Within SevenNet-l3i5 (machine-learned potential), Au5CuSn6 [P-3m1] is found to have a heat of formation of -0.17 eV/atom.
Within DFT-LDA, the ordered SrCaSi0.5Ge0.5 (100) surface [Pmn2_1] (thickness t = 9.8 Å) is found to have an IP of 3.07 eV.
Within DFT (PBE), CeRuPO [P4/nmm] is found to have a net magnetic moment μ of 0.25 μ_B/atom. Experimentally, it has a saturation moment per atom of 0.3 μB (tetragonal ZrCuSiAs type, single crystal, in a saturating field, in the basal plane, magnetization).
The (11-20) surface of SrZn2As2 [P-3m1] (8.5 Å film) was studied in HSE06 hybrid DFT, where its calculated band gap equals 1.47 eV.
Within MACE-MPA-0+D3(BJ) (machine-learned potential), gallium incorporated on the zinc sublattice (site 4 of 6) in Zn6S5Se [P3m1] (substitution level 1/18) is found to have a ΔE_sub of 0.49 eV.
the ordered Mg0.5Zn0.5O (11-20) surface [P-6m2] (thickness t = 5.2 Å) was studied in HSE06@PBE, where its calculated direct gap Eg,dir equals 3.976 eV. In experiments on Mg0.5Zn0.5O (alloy, P63mc), the band gap is 4.5 eV (film).
Within vdW-DF-C09, Mg2ZnO3 [C2/m] is found to have a calculated band gap of 2.83 eV.
Within r2SCAN+rVV10, a sheet of PbBr2 [Pnma] (1 layer) is found to have a cleaving energy of 0.15 J/m2.
Within DFT (PBEsol), ordered InAs0.6Sb0.4 [I-4m2] is found to have an elastic stiffness c44 of 30.30 GPa, a Poisson's ratio νH in the Hill approximation of 0.298, an empirically estimated Vickers hardness of 3.503 GPa, a longitudinal acoustic velocity (polycrystalline average) of 3.782 km/s, a speed of sound (shear waves, polycrystal) of 2.029 km/s and a Debye temperature from elastic constants of 215.4 K.
A sheet of 4H-NbSe2 [P-6m2] (2 layers) was studied in DFT (PBEsol), where its density of states N(E) averaged over approximately EF ± 0.2 eV equals 0.833 states/eV per atom.
Pd5Pt3 [I4/mmm] was studied in DFT (PBEsol) (remark: doubtful), where its mixing energy relative to Pt and Pd in the Fm-3m structure equals -26.75 meV/atom.
the GeSb2Se2Te2 (10-11) surface [R-3m] (thickness t = 7.1 Å) was studied in DFT (PBEsol), where its surface energy σ equals 0.30 J/m2.
Within rev-vdW-DF2, a sheet of rhombohedral tungsten(IV) sulfide (thickness 1 layer) is found to have an IP of 5.89 eV. Measurements on WS2 (R3m) find an ionisation energy of 5.74 eV (film, 1 layer).
Within r2SCAN+D4, the (0001) surface of EuMg2Bi2 [P-3m1] (7.6 Å film) is found to have an electron affinity of 2.92 eV.
TiMoN2 [P3m1] was studied in r2SCAN meta-GGA (remark: doubtful: it includes the strain energy of another functional's geometry), where its heat of formation equals -1.11 eV/atom.
Within DFT (PBE), lead incorporated on the scandium sublattice in RbScO2 [P6_3/mmc] (-4.5% biaxial strain in the (0001) plane, 1/8 doping) (remark: doubtful) is found to have a net μ_spin per cell of 0.125 Bohr magnetons and a largest on-site spin moment of 0.019 Bohr magnetons.